First-principles data

r²SCAN gives intermetallic Sc2Ni3IrSn4 (P-4m2, no. 115) a magnitude of the Ir quadrupole coupling constant of 125 MHz and a frequency of the uppermost Ir NQR line of 62.3 MHz.
r²SCAN predicts that intermetallic NiPd8Cu2 (C2/m, no. 12) has a per-atom electron population of the occupied Ni(3d) states of 8.6, an EF-referenced center of mass of the occupied Ni 3d partial DOS of -2.41 eV, a per-atom electron population of the occupied Pd(4d) states of 9.3, an EF-referenced center of mass of the occupied Pd 4d partial DOS of -2.65 eV, a per-atom electron population of the occupied Cu(3d) states of 9.8 and an EF-referenced center of mass of the occupied Cu 3d partial DOS of -2.07 eV.
r²SCAN gives lanthanum yttrium gold silicide (LaYAu2Si2) (P-3m1, no. 164) a Vzz(Au) of 42.9 ×10²¹ V/m², an asymmetry parameter η of the Au EFG tensor of 0.00, a magnitude of the Au quadrupole coupling constant of 568 MHz and a frequency of the uppermost Au NQR line of 284 MHz.
r²SCAN+U predicts that intermetallic EuCuBi (P63/mmc, no. 194) has a ΘCW of -22 K. Measurements on EuCuBi (P63/mmc) find a Curie-Weiss temperature of -11.2 K (for Eu, along c, from a Curie–Weiss fit, on a single crystal).
r²SCAN gives intermetallic Ba2Pt2Ga (C2/c, no. 15) a Vzz(Pt) of 33.3 ×10²¹ V/m² and an asymmetry parameter η of the Pt EFG tensor of 0.51.
r²SCAN + SOC predicts that YZr2Co3 (P4/mmm) has a MAE density of -0.083 MJ/m³ and a magneto-crystalline anisotropy energy E_MCA of -0.018 meV per magnetic atom.
r²SCAN+U shifted to the HSE06 gap predicts that calcium lanthanum titanium oxide (CaLaTi2O6) (P2, no. 3) has a direct absorption coefficient at 589 nm of 9.0 per μm.
r²SCAN+U predicts that manganese iron oxide (Mn2FeO4) (C2/c, no. 15) has an elastic stiffness constant C46 of 0.5 GPa.
r²SCAN+U+rVV10 gives V3TeBr4Cl3 (P1, no. 1) a calculated band gap of 0.77 eV.
r²SCAN gives CaLa2PdPt2Sn3 (Amm2, no. 38) a frequency of the uppermost Pd NQR line of 5.69 MHz.
r²SCAN+rVV10 gives Y4ZnPTe2 (P2/m, no. 10) a product of resistivity and electron mean free path along the least favourable axis of 41.4 ×10⁻¹⁶ Ω m².
DD-RSH-CAM gives vanadium replacing yttrium in rubidium terbium yttrium oxide (Rb2TbYO4) (P-3m1, no. 164) (remark: 4f levels left out) an E(2+/+) - E_VBM of 2.01 eV and an E_CBM - E(0/-) of 2.07 eV.
r²SCAN+U predicts that CrP3O9 (P21/c) (at 600 K) has a lattice thermal conductivity (κl) along [100] of 1.5 W m⁻¹ K⁻¹, a lattice thermal conductivity κl in the b direction of 1.6 W m⁻¹ K⁻¹ and a lattice thermal conductivity along the c axis of 2.0 W m⁻¹ K⁻¹.
r²SCAN predicts that CePaN2Se (Cm, no. 8) has an absolute value of the spin moment μS at the Ce site (SOC included) of 0.86 μ_B and a spin contribution to the total magnetic moment with SOC of 0.98 μB per formula unit.
r²SCAN+U with HSE06's shift predicts that amorphous silicon aluminum lanthanum oxide (Al/(Si+Al+La) = 0.2, La/(Si+Al+La) = 0.18) (remark: a learned potential made the glass) has a calculated Tauc optical gap of 6.483 eV and an optical constant n at 633 nm of 1.648.
r²SCAN + SOC predicts that electrons in Bi2Sb2Te3Se3 (R3m) (remark: The undoped crystal's own electrons and holes change the coefficient by 10 μV/K or more up to 10¹⁹ per cm³ at 300 K, up to 10¹⁹ at 600 K and up to 10²⁰ at 900 K, and the second set's often at heavier doping and lower temperature too. Those values, of which some even have their sign reversed, hang on the gap, and on giving electrons and holes the same relaxation time. r2SCAN usually makes a gap too narrow. HSE06 gives these bands a gap of 0.06 eV) has a thermopower at room temperature for a doping level of 1e+18 cm⁻³ of -79 μV K⁻¹.
r²SCAN gives intermetallic W2RhPt (Pmm2, no. 25) a Vzz(Pt) of 16.8 ×10²¹ V/m² and an asymmetry parameter η of the Pt EFG tensor of 0.17.
r²SCAN + SOC gives intermetallic Ni2Pt6Ga (P42/mnm, no. 136) a mL(Ni) with spins along the c direction of 0.005 μ_B and a m_orb(Ni) for M ∥ [110] of 0.015 μ_B.
HSE06 + SOC predicts that copper gallium aluminum selenide (Cu3GaAl2Se6) (C2, no. 5) has a thermopower of the undoped material at 900 K assuming DOS-proportional scattering of -1040 μV K⁻¹.
r²SCAN gives AgFeO3 (R-3) a spin-wave stiffness of 635 meV Å² and an exchange stiffness constant of 14 pJ/m.
r²SCAN+rVV10 gives 193Ir Mössbauer spectroscopy of potassium thallium iridium bromide (K2TlIrBr6) (R-3, no. 148) a quadrupole splitting (QS) at the Ir site of -0.22 mm/s, a Vzz(Ir) of -1.42 ×10²¹ V/m² and an asymmetry parameter η of the Ir EFG tensor of 0.00.
r²SCAN+rVV10 predicts that cesium magnesium mercury telluride (Cs2MgHg2Te4) (C2/m, no. 12) has a Vzz(Hg) of -12.2 ×10²¹ V/m², an asymmetry parameter η of the Hg EFG tensor of 0.19, a magnitude of the Hg quadrupole coupling constant of 114 MHz and a frequency of the uppermost Hg NQR line of 57.2 MHz.
r²SCAN with HSE06 band edges predicts that Fe on Sb's site in Sb2O3 (Pccn) (remark: further charges may be stable) has an E_CBM - E(-/2-) of 0.25 eV.
r²SCAN+rVV10 gives bismuth copper manganese selenide (Bi2CuMnSe5) (Cmc21, no. 36) an elastic stiffness constant C44 of 12.8 GPa.